First-principles data

| formula | space group | case | measured | functional | remark | result |
|---|---|---|---|---|---|---|
| TaTiSiGe | No. 47 | -4.5% equibiaxial strain in (001) | - | PET-OMat-S (machine-learned potential) | - | volume 15.4 Å³/atom |
| Co2HfSi | No. 123 | +0.5% [110] uniaxial strain | - | rev-vdW-DF2 | - | calculated band gap 0.00 eV |
| c-boron nitride | - | +3% [111] uniaxial strain | unstrained BN (F-43m): volume 5.91 Å³/atom (diffraction) | GFN1-xTB (tight binding) | - | volume 6.0 Å³/atom |
| ordered In0.5Ga0.5S0.5Se0.5 | No. 187 | +1.5% (0001) biaxial strain, out-of-plane dimension fixed | - | HSE06@PBE | - | calculated band gap 1.02 eV |
| AlSc2YN4 | No. 5 | - | - | WC | - | calculated band gap 0.26 eV |
| Y2PCl3 | P4/mmm | - | - | LDA | - | density of states within about 0.2 eV of the Fermi level 0.252 states/eV per atom |
| FeCdO2 | No. 123 | - | - | PBEsol | doubtful | lattice constant c 3.096 Å |
| Nb2FeAlBa4O12 | No. 38 | +3% [010] uniaxial strain | - | vdW-DF-cx | - | largest spin moment on one atom 3.898 μB |
| GeSiAs2O | No. 9 | -1.2% equibiaxial strain in (100) | - | PET-MAD-S 1.6 (machine-learned potential) | - | volume 20.4 Å³/atom |
| Zr3S4Se2 | No. 164 | - | - | PBE+D3(BJ) | doubtful: the gap is so narrow that the bands may be crossed or inverted | calculated band gap 0.03 eV |
| Cd2SSe | P-6m2 | +1.2% biaxial strain in the (0001) plane | - | PBEsol | - | energy relative to the unstrained cell 2.103 meV/atom; mean in-plane stress, positive in tension 1.337 GPa |
| NiPdCoFe | No. 47 | - | NiPdCoFe (alloy, Fm-3m): saturation moment per atom 1.453 μB (50 K, isothermal magnetization) | PBEsol | - | net moment 1.37 μB/atom |